How well do first-principles methods describe type-a KCuF3?

Volume
- calculated, PBE: 14.22 Å³/atom
- calculated, HSE06: 13.84 Å³/atom
- lab: 13.48 Å³/atom (diffraction)